First-principles data

w-BN, ε_biax = +1% in the (101̄0) plane / GW (G0W0 from PBE) / calculated bandgap: 6.76 eV [experiment: unstrained BN (P63/mmc): optical gap = 5.96 eV (deep-UV photoluminescence)]